DFT results

r²SCAN gives CaZn<sub>3</sub>Cr<sub>4</sub>O<sub>12</sub> (space group Im-3) a largest local spin magnetic moment μ<sub>spin</sub> of 2.200 μ_B.
In experiments on MnSb2O4 (P42/mbc), the ordered moment is 4.52 μB (for Mn, neutron powder diffraction). PBE+U gives schafarzikite-type MnSb<sub>2</sub>O<sub>4</sub> a largest local spin magnetic moment μ<sub>spin</sub> of 4.610 μ_B.
PBE+D3(BJ) gives MoVS<sub>2</sub>Se<sub>2</sub> (space group P3m1) (-1.2% biaxial strain in the (0001) plane) a largest local spin magnetic moment μ<sub>spin</sub> of 0.708 μ_B, an energy difference ΔE with respect to the unstrained lattice of 3.879 meV per atom and an average in-plane stress (tensile positive) of -2.822 GPa.
GGA-PBE predicts that PdNi<sub>3</sub> (space group R-3m) (spins alternating (11-20) planes) has a largest local spin magnetic moment μ<sub>spin</sub> of 0.488 μ_B and a total energy relative to the FM-initialised calculation of 65.93 meV per Ni atom.
In the lab, Gd2O2S (P-3m1) shows an ordered moment of 6.78 μB (powder, for Gd, 1.8 K, magnetisation plateau above 12 T). GGA-PBEsol gives hexagonal gadolinium oxysulphide a largest local spin magnetic moment μ<sub>spin</sub> of 6.886 μ_B.
Experiment gives MnBi2Te4 (R-3m) an ordered moment of 4.04 μB (for Mn, 10 K, neutron powder diffraction). rev-vdW-DF2 gives MnBi<sub>2</sub>Te<sub>4</sub> (space group R-3m) a largest local spin magnetic moment μ<sub>spin</sub> of 4.164 μ_B.
GGA-PBE predicts that BaNiIn4 (space group Pmma) has a largest local spin magnetic moment μ<sub>spin</sub> of 0.000 μ_B.
PBE+U gives Mn<sub>6</sub>AgCu<sub>2</sub>O<sub>12</sub> (space group P-3) a largest local spin magnetic moment μ<sub>spin</sub> of 3.850 μ_B.
r²SCAN predicts that Tl<sub>2</sub>Cr<sub>4</sub>O<sub>9</sub> (space group P-3c1) has a largest local spin magnetic moment μ<sub>spin</sub> of 2.920 μ_B.
In the lab, unstrained LaCrO3 (Pnma) shows an ordered moment of 2.49 μB (powder, for Cr, neutron diffraction). r²SCAN gives LaCrO3 (space group Pnma) (on the lattice of YCrO3) a largest local spin magnetic moment μ<sub>spin</sub> of 2.312 μ_B.
Experimentally, unstrained SrMnO3 (cubic, Pm-3m) has an ordered moment of 2.6 μB (for Mn, 77 K). r²SCAN predicts that cubic perovskite strontium manganese trioxide (on the lattice of SrVO3) has a largest local spin magnetic moment μ<sub>spin</sub> of 2.746 μ_B.
r²SCAN predicts that Ba6TiV5O18 (space group P1) has a largest local spin magnetic moment μ<sub>spin</sub> of 1.700 μ_B.
When KMnF3 (Pnma) is measured, the ordered moment is 4.8 μB (for Mn, 10 K, neutron powder diffraction). LDA (VWN) gives potassium trifluoromanganate (space group P4/mmm) a largest local spin magnetic moment μ<sub>spin</sub> of 4.310 μ_B.
PBEsol+U gives Ruddlesden-Popper Eu<sub>2</sub>TiO<sub>4</sub> a largest local spin magnetic moment μ<sub>spin</sub> of 6.771 μ_B.
HSE gives BaHfV<sub>2</sub>O<sub>7</sub> (space group Imma) a largest local spin magnetic moment μ<sub>spin</sub> of 1.217 μ_B.
r²SCAN gives Ca4V3RuO12 (space group I4/mmm) a largest local spin magnetic moment μ<sub>spin</sub> of 0.710 μ_B.
Experimentally, RbFeF3 (Pm-3m) has an ordered moment of 4.3 μB (perovskite, for Fe, neutron diffraction). RPBE predicts that perovskite RbFeF<sub>3</sub> (remark: not the ground state) has a largest local spin magnetic moment μ<sub>spin</sub> of 3.574 μ_B.
LDA gives a two-dimensional (2D) nanosheet of GdLaBr<sub>6</sub> (on the lattice of GdYBr6) a largest local spin magnetic moment μ<sub>spin</sub> of 6.903 μ_B.
Measurements on PbFe0.5Nb0.5O3 (alloy, rhombohedral perovskite, R3) find an ordered moment of 2.55 μB (polycrystal, for Fe, 4.2 K, neutron diffraction). GGA-PBEsol predicts that Pb2FeNbO6 (space group Pmm2) (spins ferromagnetic) has a largest local spin magnetic moment μ<sub>spin</sub> of 2.812 μ_B.
GGA-PBE gives WTi<sub>3</sub>O<sub>8</sub> (space group C222) a largest local spin magnetic moment μ<sub>spin</sub> of 0.281 μ_B.
GGA-PBEsol gives hedenbergite (CaFeSi<sub>2</sub>O<sub>6</sub>) (-2.25% uniaxial strain along [001], other dimensions held) a largest local spin magnetic moment μ<sub>spin</sub> of 3.580 μ_B, an energy difference ΔE with respect to the unstrained lattice of 4.285 meV per atom and an axial stress under uniaxial loading (tensile positive) of -5.182 GPa.
GGA-PBEsol predicts that manganese monoselenide (space group Cmc2<sub>1</sub>) (+2% uniaxial strain along [010]) has a largest local spin magnetic moment μ<sub>spin</sub> of 3.928 μ_B, an energy difference ΔE with respect to the unstrained lattice of 0.670 meV per atom and an axial stress under uniaxial loading (tensile positive) of 0.573 GPa.
RPBE gives Ba<sub>2</sub>TiMnO<sub>6</sub> (space group P4/mmm) (on the lattice of Sr2TiMnO6) a largest local spin magnetic moment μ<sub>spin</sub> of 2.718 μ_B.
In the lab, CoBr2 (P-3m1) shows an ordered moment of 2.8 μB (for Co, by neutron diffraction). rev-vdW-DF2 gives CdI2-type cobaltous bromide a largest local spin magnetic moment μ<sub>spin</sub> of 2.410 μ_B.